SnGe7 (R3m), +1.5% biaxial strain in the (0001) plane by MACE-MPA-0 (machine-learned potential) -> cell volume per atom 25.3 Å3/atom
wurtzite CdSe (P63mc) by PBE0 -> calculated bandgap 1.92 eV [measured: band gap 1.7 eV (hexagonal)]
S4Se2Sn3, two-dimensional crystal by HSE06@PBE -> calculated smallest direct gap 1.778 eV
BaClCsI2 (#47) by HSE06 -> calculated smallest direct gap 4.538 eV
BiNiSc (#216), same cell size and shape as ScNiSb by HSE06 -> calculated bandgap 0.30 eV
Tl2InSbS4 (P-42m) by PW91 -> effective mass of electrons 0.41 m_e
O6Pb2SnZr (#160) by SevenNet-0 (machine-learned potential) -> lowest optical phonon frequency at Γ (imaginary shown as negative) -86.55 cm^-1
Ti2V2S7Se (Pm) by PBE+D3(BJ) -> average distance from the Ti site to its 6 nearest neighbors 2.433 Å
barium calcium tungsten oxide (#87) by PBEsol -> unit-cell parameter a 5.886 Å, lattice parameter c 8.429 Å, theoretical density 6.761 g/cm³, mean distance to the closest neighbouring atom 2.130 Å, minimum first-shell coordination distance d_min of O 1.931 Å, distance from O to its farthest first-shell neighbor 1.934 Å [measured: a = 5.93, c = 8.397 Å (diffraction)]
NiIrGe (P4/nmm) by SevenNet-l3i5 (machine-learned potential) -> formation energy from the elements -0.28 eV atom⁻¹
Al2LiNi (#225), at p = 2 GPa by MACE-MPA-0 (machine-learned potential) -> lowest optical phonon frequency at Γ (imaginary shown as negative) 214.9 cm^-1
spinel calcium chromite, opposite spins on successive (001) layers by LDA+U -> largest atomic spin magnetic moment 2.780 Bohr magnetons [measured: CaCr2O4 (Pnma): ordered moment 2.88 μB (for Cr, 1.5 K, neutron powder diffraction)]
cubic caesium tin iodide (#221) by PBE -> calculated smallest direct gap 0.503 eV
cadmium metastannate (#8) by PBE+D3(BJ) -> formation energy from the elements -1.23 eV atom⁻¹
Mg3ZnO4 (P4/mmm) by LDA -> shear modulus (VRH average) 123.1 GPa, modulus of elasticity (Hill average) 297.7 GPa, elastic tensor component C11 339.6 GPa, elastic tensor component C12 69.67 GPa, elastic tensor component C13 100.1 GPa
MoReSe4, sheet, +0.8% uniaxial strain in its plane, at right angles to a shortest lattice vector by PBE -> electronic density of states near the Fermi level (within about 0.2 eV) 0.474 states/eV per atom, E_strained − E_unstrained 0.376 meV/atom, uniaxial stress (tension positive) 0.626 N/m
alpha-quartz SiO2 (P3221) by PBEsol -> total-energy difference E − E_P1 -31.64 meV/atom
Ge2NbO8Sc (#82) by MACE-MPA-0 (machine-learned potential) -> elastic tensor component C44 49.95 GPa, VRH Poisson's ratio 0.336, longitudinal wave velocity of the polycrystalline aggregate 7.287 km/s, aggregate shear-wave velocity VS 3.625 km/s, Debye temperature from elastic wave velocities 554.8 K
GeRu2Si (#4) by LDA (remark: doubtful: it includes the strain energy of another functional's geometry) -> formation energy from the elements -0.45 eV atom⁻¹
rock-salt InN (Fm-3m) by GFN1-xTB (tight binding) -> bulk elastic modulus 124 GPa [measured: bulk modulus 170 GPa]
AuFe (R-3m), on the lattice of NiFe by PBEsol -> mean distance to the closest neighbouring atom 2.481 Å, average distance from the Au site to its 12 nearest neighbors 2.487 Å
lithium tetrathioantimonate (#215) by PBEsol0 -> calculated smallest direct gap 4.732 eV
Cd2HfO6Sn (#146) by PBE -> elastic tensor component C13 108.1 GPa, elastic tensor component C33 199.3 GPa, elastic tensor component C44 74.54 GPa, VRH Poisson's ratio 0.303, longitudinal wave velocity of the polycrystalline aggregate 5.702 km/s, aggregate shear-wave velocity VS 3.031 km/s
GeN8Si4Sn (#6) by PBE (remark: doubtful) -> formation energy from the elements -0.60 eV atom⁻¹
CuMn2Pt (#216) by WC (remark: not the ground state) -> Fermi-surface average of vF 2.539 10⁵ m/s, largest atomic spin magnetic moment 3.564 Bohr magnetons
AsAu3IRb (#156) by LDA (remark: doubtful: the gap is so narrow that the bands may be crossed or inverted) -> calculated smallest direct gap 0.627 eV
lutetium orthoaluminate (#160) by PBEsol -> theoretical density 7.334 g/cm³, mean distance to the closest neighbouring atom 1.925 Å, unit-cell parameter a 3.348 Å, lattice parameter c 17.49 Å, average distance from the Lu site to its 6 nearest neighbors 2.211 Å [measured: LuAlO3 (perovskite, Pnma): density 8.34 g/cm³ (single crystal)]
CN5Ta7W (#38) by SevenNet-l3i5 (machine-learned potential) -> cell volume per atom 12.0 Å3/atom
CsCl-type RuV by optB88-vdW (remark: without LO-TO splitting) -> highest Γ-point phonon frequency 42 cm^-1
Al2N6Sc3Y (#164) by revTPSS (remark: doubtful: it includes the strain energy of another functional's geometry) -> energy relative to the P3m1 ordering with 17% unlike pairs 2.950 meV/atom
CuNi (#187) by r2SCAN -> cell volume per atom 10.9 Å3/atom
Ge3Si3N8 (P-6), -0.75% biaxial strain in the (0001) plane by PBE -> strain perpendicular to the (0001) plane 0.315 %